SevenNet-0+D3(BJ) (machine-learned potential) predicts that InGaS2 (R3m) (remark: without LO-TO splitting) has a top optical phonon of 316 cm⁻¹.
DFT-PBEsol gives Nb₃AsP₂ (Cc) (remark: without LO-TO splitting) a top optical phonon of 399 cm⁻¹.
DFT-PBE predicts that ordered SrHf₀.₅Ti₀.₅O₃ (I4/m) (remark: without LO-TO splitting) has a top optical phonon of 796 cm⁻¹.
DFT-PBEsol predicts that tantalum phosphide (TaP) (I4₁md) (remark: without LO-TO splitting) has a top optical phonon of 410 cm⁻¹. Measurements on it find a highest zone-centre phonon of 411 cm⁻¹ (single crystal, Raman at room temperature).
DFT-PBEsol gives the silver lithium antimonide AgLi₂Sb (Fm-3m) (remark: without LO-TO splitting) a top optical phonon of 331 cm⁻¹.
PET-OMat-S (machine-learned potential) predicts that AgAlTe2 (P-3m1) (remark: without LO-TO splitting) has a top optical phonon of 261 cm⁻¹.
PBE+D3 gives the lead tin oxide PbSnO₂ (P4mm) (remark: without LO-TO splitting) a top optical phonon of 429 cm⁻¹.
DFT-r2SCAN predicts that Hf2CSn MAX phase (P63/mmc) (remark: without LO-TO splitting) has a top optical phonon of 582 cm⁻¹.
DFT-PBEsol predicts that δ-titanium nitride (remark: without LO-TO splitting) has a top optical phonon of 535 cm⁻¹.
SevenNet-l3i5 (machine-learned potential) gives silver tungstate (Ag₂WO₄) (Fd-3m) (remark: without LO-TO splitting) a top optical phonon of 836 cm⁻¹. In experiments on it, the highest zone-centre phonon is 912 cm⁻¹ (powder, micro-Raman).
SevenNet-l3i5 (machine-learned potential) predicts that Ge₃Bi₂Se₃Te₃ (C2/m) (remark: without LO-TO splitting) has a top optical phonon of 139 cm⁻¹.
PET-OMat-S (machine-learned potential) gives Sr2ZrTiO6 (P4/mmm) (remark: without LO-TO splitting) a top optical phonon of 796 cm⁻¹.
MACE-MPA-0 (machine-learned potential) gives the scandium indium aluminum nitride Sc₂In₃AlN₆ (Cm) (remark: without LO-TO splitting) a top optical phonon of 576 cm⁻¹.
PET-OMat-S (machine-learned potential) gives a nanosheet of AuGaSSe (remark: without LO-TO splitting) a top optical phonon of 260 cm⁻¹.
DFT-PBE gives zincblende aluminum nitride ((111) biaxial strain, ε∥ = +2%, ε⊥ = 0) (remark: without LO-TO splitting) a top optical phonon of 612 cm⁻¹. Experimentally, AlN (F-43m) has a highest zone-centre phonon of 646 cm⁻¹ (film, infrared spectroscopic ellipsometry).
PET-MAD-S 1.6 (machine-learned potential) predicts that TiNbCN (P-6m2) (remark: without LO-TO splitting) has a top optical phonon of 635 cm⁻¹.
PET-OMat-S (machine-learned potential) gives PbSi₇C₅Ge₃ (Pm) (remark: doubtful: the cell isn't fully relaxed; without LO-TO splitting) a top optical phonon of 818 cm⁻¹.
PBE+D3(BJ) predicts that cinnabar-type mercuric oxide (uniaxial [1-100] strain of +1.5%, laterally clamped) (remark: without LO-TO splitting) has a top optical phonon of 554 cm⁻¹.
PBE+D3(BJ) predicts that WMoS4 (P-6m2) (remark: without LO-TO splitting) has a top optical phonon of 467 cm⁻¹.
DFT-PBEsol predicts that ordered Sn₀.₅Ge₀.₅O₂ (Cmmm) (-0.5% equibiaxial strain in (001)) (remark: without LO-TO splitting) has a top optical phonon of 783 cm⁻¹.
MACE-MPA-0 (machine-learned potential) predicts that the scandium titanium aluminum oxide Sc₂TiAlO₆ (P4/mmm) (remark: without LO-TO splitting) has a top optical phonon of 734 cm⁻¹.
SevenNet-0 (machine-learned potential) gives ZrTaCSi (R3m) (remark: without LO-TO splitting) a top optical phonon of 518 cm⁻¹.
SevenNet-l3i5 (machine-learned potential) predicts that the hafnium tin oxide Hf₃SnO₈ (Cmmm) (remark: without LO-TO splitting) has a top optical phonon of 657 cm⁻¹.
DFT-PBEsol predicts that zincblende tin carbide (remark: without LO-TO splitting) has a top optical phonon of 552 cm⁻¹.
DFT-r2SCAN gives strontium titanate (SrTiO₃) (P4mm) (+1.6% equibiaxial strain in (001)) (remark: without LO-TO splitting) a top optical phonon of 536 cm⁻¹. When unstrained SrTiO3 (cubic perovskite, Pm-3m) is measured, the highest zone-centre phonon is 546 cm⁻¹ (earlier experimental reports).
PBE+D3(BJ) predicts that tantalum ditelluride (TaTe₂) (P6₃/mmc) (remark: without LO-TO splitting) has a top optical phonon of 223 cm⁻¹.
PET-MAD-S 1.6 (machine-learned potential) predicts that ordered Ge₀.₇₅Si₀.₂₅ (C2/m) (remark: without LO-TO splitting) has a top optical phonon of 462 cm⁻¹.
DFT-PBEsol gives intermetallic MgLi₂ (Fd-3m) (+1% equibiaxial strain in (001)) (remark: without LO-TO splitting) a top optical phonon of 489 cm⁻¹.
PET-MAD-S 1.6 (machine-learned potential) gives Na₆NI₃ (Fm-3m) (remark: without LO-TO splitting) a top optical phonon of 438 cm⁻¹.
Vashishta (force field) predicts that wurtzite indium phosphide (under +2.25% shear between [11-20] and [1-100]) (remark: without LO-TO splitting) has a top optical phonon of 357 cm⁻¹. As measured, unstrained InP (zinc blende (B3), F-43m) has a highest zone-centre phonon of 306.9 cm⁻¹ (confocal micro-Raman).
DFT-PBEsol predicts that the thallium aluminum hydride TlAlH₄ (I4/mcm) (remark: without LO-TO splitting) has a top optical phonon of 1756 cm⁻¹.
r2SCAN+rVV10 gives HfPtS2Se2 (Pm) (-3% uniaxial strain along [010]) (remark: without LO-TO splitting) a top optical phonon of 343 cm⁻¹.